Calculated properties

AgO (P42/mmc)
functional: DFT-r2SCAN
V/N: 14.5 Å³/atom
experimental value: AgO (C2/c): volume 13.33 Å³/atom (diffraction)